DFT results

ilmenite-type ZnSnO3 [R-3] was studied in HISS, where its HISS-predicted energy gap equals 4.42 eV and its theoretical E_g^dir − E_g (HISS) equals 0.06 eV. Experimentally, ZnSnO3 (R-3) has a band gap of 3.7 eV (powder, optical absorption).